Simulation summary

Within v2-sregTM, AlPtFeHf (F-43m, cubic) is found to have a density of states within about 0.4 eV of the Fermi energy of 0.449 states/eV per atom, a spin polarization around the Fermi energy of 48.76 % and a max. atomic spin moment m_s of 1.185 Bohr magnetons.
Within PET-OMAD-S (machine-learned potential), HgTl₂GeTe₄ (I-42m, tetragonal) is found to have a volume per atom of 30.2 Å^3/atom. As measured, it has a volume of 30.85 Å³/atom (175 K, diffraction).
ZrNb2MoN4 (P3m1) was studied in r²SCAN, where its density of states within about 0.2 eV of the Fermi energy equals 0.393 states/eV per atom.
Within HISS, a neutral Se-on-Cu antisite (Se_Cu) in a sheet of Cu₂Sb₂Se₅ (36-atom host supercell) is found to have a density of states within about 0.4 eV of the Fermi energy of 0.368 states/eV per atom.
Tl substituting for In in La3In4Ge (I4/mcm) (1 in 16) was studied in r²SCAN (remark: doubtful: the cells may differ in a second way, such as a distortion that only some of them made, so their differences needn't come from the stated change), where its mean distance between the dopant and its 9 nearest neighbours equals 3.316 angstrom.
Within r²SCAN+SOC, AlGa₃Sc₂N₆ (C2/m, monoclinic) (remark: doubtful) is found to have a directionally averaged hole effective mass (harmonic mean) of 1.040 m₀.
Within OFR2, a neutral Sn vacancy in Y6CoSn2 (P31m) (27-atom cell, from the pure elements) (remark: doubtful: it includes the strain energy of another functional's geometry) is found to have a formation enthalpy of 3.18 eV.
A (1 1 0) slab of SnPd₄Mg₅ (P4/mmm, tetragonal) (slab thickness = 8.8 Å) was studied in r²SCAN, where its density of states within about 0.2 eV of the Fermi energy equals 0.355 states/eV per atom.
A neutral Hf vacancy (site 6 of 8) in Hf8CN5 (Cm) (28-atom cell, from the pure elements) was studied in MS-B86bl (remark: doubtful: it includes the strain energy of another functional's geometry), where its formation enthalpy equals 2.28 eV.
HfIrCoIn (F-43m) was studied in SevenNet-l3i5 (machine-learned potential), where its volume per atom equals 16.4 Å^3/atom.
Within r²SCAN, a neutral Ge-on-Mn antisite (site 3 of 3) in La2CuMn3Ge4 (P-4m2) (30-atom cell) is found to have a density of states within about 0.4 eV of the Fermi energy of 0.406 states/eV per atom, a spin polarization around the Fermi energy of -29.22 %, a net spin magnetisation per cell of 30.61 Bohr magnetons and a max. atomic spin moment m_s of 3.987 Bohr magnetons.
Within r²SCAN, a neutral Al vacancy (5-fold site) in Sr2Pt4GaAl3 (P-4m2) (30-atom cell) is found to have a density of states within about 0.4 eV of the Fermi energy of 0.433 states/eV per atom.
A neutral Au interstitial in InAu2Bi (Pm) (24-atom cell) was studied in r²SCAN, where its maximum host-atom displacement Δr_max equals 0.993 angstrom.
A substitutional Cu impurity at the Au site (Cu_Au) in Au₂Nb₃ (I4/mmm, tetragonal) (1 in every 10 substituted) was studied in rev-vdW-DF2, where its density of states within about 0.4 eV of the Fermi energy equals 0.662 states/eV per atom.
Within PBEsol, a (11-20) slab of CsO₃Cl (R3m, rhombohedral) (slab thickness = 9.5 Å) is found to have a surface formation energy of 0.14 J m-2.
Within HSE06, a neutral O vacancy (site 2 of 4) in CaPbSn2O6 (Amm2) (30-atom cell, from the pure elements) is found to have a formation enthalpy of 3.36 eV.
Ag₃K₃As₂ (R-3m, rhombohedral) was studied in SevenNet-0+D3(BJ) (machine-learned potential), where its K_0 equals 24 GPa.
CdTlSbCl₆ (P312, trigonal) was studied in r²SCAN, where its volume per atom equals 31.6 Å^3/atom.
A film with its surfaces parallel to the (001) planes of PbLiCsSe₂ (about 10 Å thick, orientation given in the ordered crystal's axes, with rubidium in place of the outermost cesium) was studied in HSE06, where its valence band maximum below the vacuum level equals 4.27 eV.
Within PBEsol, the (100) surface of KCdAs (P4/nmm) (11.3 Å film) is found to have a surface formation energy of 0.46 J m-2.
A substitutional Sn impurity at the In site (Sn_In) in Al₂GaInO₆ (R-3, rhombohedral) (1 in every 4 substituted) was studied in PBEsol, where its energy of substitution equals 1.54 eV.
Within HSE06+D3, Sb₂SnTe₃Se₂ (P1, triclinic) is found to have an average bond length from Te to its 2 closest atoms of 2.790 angstrom.
A substitutional B impurity at the C site (B_C) (6-fold site) in Al₈C₃N₄ (R-3m, rhombohedral) (1 in every 9 substituted) was studied in optPBE-vdW (remark: doubtful: it includes the strain energy of another functional's geometry), where its energy of substitution equals -0.44 eV.
Pt₄Sc₅Mg (P4/mmm, tetragonal) was studied in HSE12s, where its calculated electronic band gap equals 0.00 eV.